Q: What does r²SCAN+U give for LiCrF4 (C2)?
A: The V/N is 10.5 Å^3/atom.

Task: estimate the r²SCAN+rVV10 result for KCuO2 (potassium cuprate(III)) (Cmcm).
Answer: V/N 16.8 Å^3/atom
Experiment gives it a volume of 17.39 Å³/atom (diffraction).

Task: estimate the HSE result for LaScOSe2 (Pnma).
Answer: calculated smallest valence-to-conduction band separation at the same k-point 1.83 eV

Q: What does r²SCAN give for HfRu3B (Pm-3m)?
A: The net spin moment is 0.00 μ_B/atom.

Task: estimate the r²SCAN result for Co(OH)2 (cobalt hydroxide) (C2/m).
Answer: V/N 8.0 Å^3/atom

Q: What does r²SCAN give for Cs2CoSiO5 (Aem2)?
A: The net spin moment is 0.00 μ_B/atom.

Q: What does r²SCAN give for TiW4C5 (R3m)?
A: The formation energy per atom is -0.30 eV atom⁻¹.

Q: What does r²SCAN give for YPdSi (Pnma)?
A: The ρ_calc is 6.58 g cm⁻³, the signed distance to the hull of all other phases (positive above) is 22 meV/atom, the cohesive energy (E_coh) is 5.33 eV atom⁻¹ and the N(EF) is 0.46 per eV per atom.

Task: estimate the r²SCAN result for ThTe (thorium monotelluride) (P-6m2).
Answer: V/N 31.9 Å^3/atom
As measured, ThTe (Pm-3m) has a volume of 27.96 Å³/atom (diffraction).

Q: What does r²SCAN+rVV10 give for RbYS4 (P4/nbm)?
A: The calculated E_gap is 1.36 eV.

Q: What does r²SCAN give for CsBaBr3 (Cmcm)?
A: The V/N is 43.7 Å^3/atom.

Q: What does r²SCAN give for LiFePdF6 (P42nm)?
A: The formation energy per atom is -2.34 eV atom⁻¹.

Q: What does r²SCAN give for TaNbOs (Cmmm)?
A: The ρ_calc is 15.58 g cm⁻³, the signed distance to the hull of all other phases (positive above) is 37 meV/atom, the cohesive energy (E_coh) is 7.83 eV atom⁻¹ and the N(EF) is 0.59 per eV per atom.

Q: What does r²SCAN+rVV10 give for AgSnCl7 (C2/m)?
A: The net spin moment is 0.00 μ_B/atom.

Q: What does r²SCAN give for Ag2SrSiTe4 (I222)?
A: The ρ_calc is 5.64 g cm⁻³ and the cohesive energy (E_coh) is 3.23 eV atom⁻¹.

Task: estimate the HSE06+D3 result for BiGaO3 (Pc).
Answer: net spin moment 0.00 μ_B/atom